DFT results

In the lab, unstrained CuBr (F-43m) shows a volume of 23.09 Å³/atom (diffraction). Within PBE+D3(BJ), zinc-blende CuBr (uniaxial strain ∥ [111]: +1%) is found to have a V/N of 22.8 Å^3/atom.
W2MoS6 (space group P3m1, #156) ((0001) in-plane biaxial strain of -3%) was studied in PBE0@PBE, where its calculated VBM–CBM gap equals 2.31 eV.